- Ta2Pt2S6TeSe, free-standing 2D crystal: r2SCAN (remark: doubtful) work function 5.04 eV
- InGaNAs [R3m], (11-20) slab, 5.4-Å-thick slab: PET-OMat-S (machine-learned potential) γ_surf 0.18 J/m²
- MgZnO2 [R-3m], (10-10) slab, 4.4-Å-thick slab: LDA computed VBM–CBM gap 0.88 eV [experiment: MgZnO2 (alloy, P63mc): band gap 4.5 eV (film)]
- B2 iron rhodium [Pm-3m], (110) slab, 10.5-Å-thick slab: RPBE work function 4.46 eV
- TiZr2N3 [P-3m1], neutral Ti monovacancy (V_Ti), 24-atom supercell, elemental reference states: MACE-MPA-0 (machine-learned potential) E_form 3.31 eV
- InCu3O2 [R-3m], (0001) slab, 13.1-Å-thick slab: PBE electron affinity χ 3.88 eV
- ZrTiSe3Te [Pm], free-standing 2D crystal, 2 ML: PBE+D3(BJ) (remark: doubtful) work function 5.04 eV
- TiNbO4 [Cmmm]: PBEsol lattice parameter a 6.623 Å, unit cell dimension b 6.760 Å, unit cell dimension c 2.954 Å, mass density 5.143 g/cm3, average nearest-neighbour interatomic distance 1.981 Å, minimum interatomic distance 1.969 Å